Calculated properties

* HfScRu (Pmmm), 1/1 superlattice: r2SCAN V/N 18.7 Å3/atom
* Zr2Nb2AlGa (P4/nmm), 2/2 superlattice: PBEsol electronic DOS in a window of about ±0.4 eV centered on the Fermi energy 0.841 states/eV per atom
* AlGaSnBi2 (P4/nmm), 1/1 superlattice: MS-PBEl (remark: doubtful: it includes the strain energy of another functional's geometry) ΔEf 0.14 eV per atom
* Sc2MnFeCoAl (P2/m), 2/2 superlattice: PBEsol electronic DOS in a window of about ±0.4 eV centered on the Fermi energy 0.955 states/eV per atom, electron spin polarization in an energy window around EF -6.79 %, maximum spin magnetic moment on a single atom 1.611 μ_B
* Zr4MnFeZn2 (Pmma), 2/2 superlattice: PBEsol V/N 16.6 Å3/atom
* IrRhGe2 (P21/c), 2 + 2 superlattice: PET-MAD-S 1.6 (machine-learned potential) B0 152 GPa
* Zr4CoPt (I422): optB88-vdW (remark: doubtful: it includes the strain energy of another functional's geometry) ΔEf -0.54 eV per atom
* Ta3W3Au2 (R32), 1 + 1 superlattice: r2SCAN V/N 16.8 Å3/atom
* BaSrCu6Si2 (P21/m), 2 + 2 superlattice: HSE06 computed band gap 0.00 eV
* ZnPbBi2 (P4/mmm): HSE06 (remark: doubtful: it includes the strain energy of another functional's geometry) ΔEf 0.16 eV per atom
* Fe4Ni2AlGa (P-4m2), 1/1 superlattice: MS-PBEl magnetic moment per atom 1.25 Bohr magnetons per atom
* Mo3W3Ge2 (R32), 1/1 superlattice: PBEsol electronic DOS in a window of about ±0.4 eV centered on the Fermi energy 0.475 states/eV per atom
* Mg2Pt2AlGa (P-6m2), 1/1 superlattice: PET-OMat-S (machine-learned potential) Debye temperature ΘD from the average sound velocity 285.6 K
* Ga4TeSeS2 (P3m1), 2/2 superlattice: HSE06+D3 computed band gap 1.12 eV
* Cu2PdAuSn2 (I4mm), 1/1 superlattice: r²SCAN+SOC (remark: doubtful: it includes the strain energy of another functional's geometry) ΔEf -0.15 eV per atom
* Mn2Ga2Se5, free-standing 2D crystal, bilayer, parallel stacking, Se above subsurface Se: BEEF-vdW (remark: doubtful) electron spin polarization in an energy window around EF 14.60 %
* Mn3Co (P-6m2): r2SCAN electronic DOS in a window of about ±0.4 eV centered on the Fermi energy 1.199 states/eV per atom
* AuIn2 (I4/mcm): PET-MAD-S 1.6 (machine-learned potential) V/N 22.4 Å3/atom; vs expt.: AuIn2 (Fm-3m): volume 22.91 Å³/atom (diffraction)
* LiIrNiGa (F-43m): HSE06 computed band gap 0.00 eV
* Te2Se, free-standing 2D crystal: rVV10 ΔEf 0.19 eV per atom
* RbAlAs (C2/m): MS1 (remark: doubtful: it includes the strain energy of another functional's geometry) ΔEf -0.52 eV per atom
* U2AsPS2 (P4/nmm), 1/1 superlattice: PBEsol electronic DOS in a window of about ±0.4 eV centered on the Fermi energy 1.584 states/eV per atom, electron spin polarization in an energy window around EF 64.56 %, maximum spin magnetic moment on a single atom 1.776 μ_B
* LaZrScSi (Amm2), 1/1 superlattice: HISS computed band gap 0.00 eV
* AlGaN2 (R3m), 1 + 1 superlattice: LDA B0 206 GPa
* AgIn3Sb2Se2 (P-4m2): PET-OMAD-S (machine-learned potential) V/N 30.8 Å3/atom
* ScNiGa (Imma): PBEsol+DMFT largest local d moment surviving at long times in the paramagnet 0.048 μ_B, highest instantaneous on-site magnetic moment of the d electrons 1.020 μ_B, quasiparticle mass enhancement 1.114
* HfTiPd2Ni2Al2 (Pmn21), 2/2 superlattice: r2SCAN V/N 14.5 Å3/atom
* TaMo2 (Fd-3m): HISS electronic DOS in a window of about ±0.4 eV centered on the Fermi energy 0.625 states/eV per atom
* Hf3Zr3N2 (R32), 1/1 superlattice: PBEsol ΔEf -1.05 eV per atom
* Ba2PtCuBiSb (P-6m2), 1/1 superlattice: PET-MAD-S 1.6 (machine-learned potential) V/N 30.2 Å3/atom
* Nb6TeS (Pm-3), 1 + 1 superlattice: r²SCAN+SOC electronic DOS in a window of about ±0.4 eV centered on the Fermi energy 0.529 states/eV per atom
* LaAu4Ag (F-43m): PET-OMat-S (machine-learned potential) V/N 20.8 Å3/atom